Simulation summary

| Formula | Space group | Case | Method | Result | expt. |
|---|---|---|---|---|---|
| Mn2F5 | P-1, #2 | - | r2SCAN+U fit to orders | Curie–Weiss temperature Θ_CW from exchange parameters fitted to magnetic orderings 226 K; mean-field Néel temperature T_N from energy mapping 310 K | Mn2F5 (phase not stated): Curie-Weiss temperature = -45 K (magnetic susceptibility) |
| Mn2FeCl6 | P42/mnm, #136 | transition: Néel | r2SCAN+U fit to orders | Curie–Weiss temperature Θ_CW from exchange parameters fitted to magnetic orderings -119 K; magnon bandwidth W from a fit to the energies of magnetic configurations 16 meV; magnon velocity from energy mapping 5.7 km s⁻¹ | - |
| iron fluorosulfate (Fe(SO4)F) | C2/c, #15 | transition: Néel | r2SCAN+U fit to orders | Curie–Weiss temperature Θ_CW from exchange parameters fitted to magnetic orderings -258 K; magnon bandwidth W from a fit to the energies of magnetic configurations 25 meV; magnon velocity from energy mapping 12.3 km s⁻¹ | Curie-Weiss temperature = -194 K (fitted from 200 to 300 K, from the magnetic susceptibility, on a powder) |
| MnAl2Te4 | I-42m, #121 | transition: Néel | r2SCAN+rVV10 fit to orders | Curie–Weiss temperature Θ_CW from exchange parameters fitted to magnetic orderings -55 K | - |
| NiMnAc2O6 | R-3, #148 | transition: Curie | r2SCAN+U fit to orders | Curie–Weiss temperature Θ_CW from exchange parameters fitted to magnetic orderings 439 K; magnon bandwidth W from a fit to the energies of magnetic configurations 245 meV; spin-wave stiffness D from energy mapping 191 meV Å² | - |
| calcium ferrite (CaFe2O4) | Cmcm, #63 | transition: Néel | r2SCAN fit to orders | Curie–Weiss temperature Θ_CW from exchange parameters fitted to magnetic orderings -707 K | CaFe2O4 (Pnma): Curie-Weiss temperature = -580 K |
| Mg3NiO4 | Pm-3m | transition: Néel | r2SCAN+U+rVV10 fit to orders | Curie–Weiss temperature Θ_CW from exchange parameters fitted to magnetic orderings -584 K; magnon bandwidth W from a fit to the energies of magnetic configurations 129 meV; magnon velocity from energy mapping 47.1 km s⁻¹ | - |
| Rb2HgNiF6 | Fm-3m | transition: Néel | r2SCAN+U fit to orders | Curie–Weiss temperature Θ_CW from exchange parameters fitted to magnetic orderings -56 K; magnon bandwidth W from a fit to the energies of magnetic configurations 11 meV; magnon velocity from energy mapping 7.1 km s⁻¹ | - |
| beta-CsCoO2 | - | transition: Néel | r2SCAN+U fit to orders | Curie–Weiss temperature Θ_CW from exchange parameters fitted to magnetic orderings -837 K; magnon bandwidth W from a fit to the energies of magnetic configurations 154 meV; magnon velocity from energy mapping 55.4 km s⁻¹ | - |
| manganese(II) oxide (MnO) | F-43m, #216 | transition: Néel | r2SCAN+U fit to orders | Curie–Weiss temperature Θ_CW from exchange parameters fitted to magnetic orderings -1130 K; magnon bandwidth W from a fit to the energies of magnetic configurations 54 meV | MnO (fcc, Fm-3m): Curie-Weiss temperature = -610 K |
| SrMnAsF | P4/nmm, #129 | transition: Néel | r2SCAN fit to orders | Curie–Weiss temperature Θ_CW from exchange parameters fitted to magnetic orderings -2492 K; magnon bandwidth W from a fit to the energies of magnetic configurations 161 meV; magnon velocity from energy mapping 31.3 km s⁻¹ | - |
| vanadium monoxide (VO) | Cmcm, #63 | transition: Néel | r2SCAN+U fit to orders | Curie–Weiss temperature Θ_CW from exchange parameters fitted to magnetic orderings -2727 K | - |
| Mn3O2F2 | Imma, #74 | transition: Curie | r2SCAN+U fit to orders | Curie–Weiss temperature Θ_CW from exchange parameters fitted to magnetic orderings -381 K | - |
| MnGeO4 | I41md, #109 | transition: Néel | r2SCAN+U fit to orders | Curie–Weiss temperature Θ_CW from exchange parameters fitted to magnetic orderings -69 K | - |
| Ba2MnUO6 | Fm-3m, #225 | transition: Curie | r2SCAN+U fit to orders | Curie–Weiss temperature Θ_CW from exchange parameters fitted to magnetic orderings 56 K; magnon bandwidth W from a fit to the energies of magnetic configurations 11 meV | Curie-Weiss temperature = -5 K ((NH4)3FeF6 type, fit from 77 to 1200 K, magnetic susceptibility) |
| vanadium phosphorus trisulfide (VPS3) | Cmc21, #36 | transition: Néel | r2SCAN fit to orders | Curie–Weiss temperature Θ_CW from exchange parameters fitted to magnetic orderings -1169 K; magnon bandwidth W from a fit to the energies of magnetic configurations 173 meV; magnon velocity from energy mapping 69.3 km s⁻¹ | - |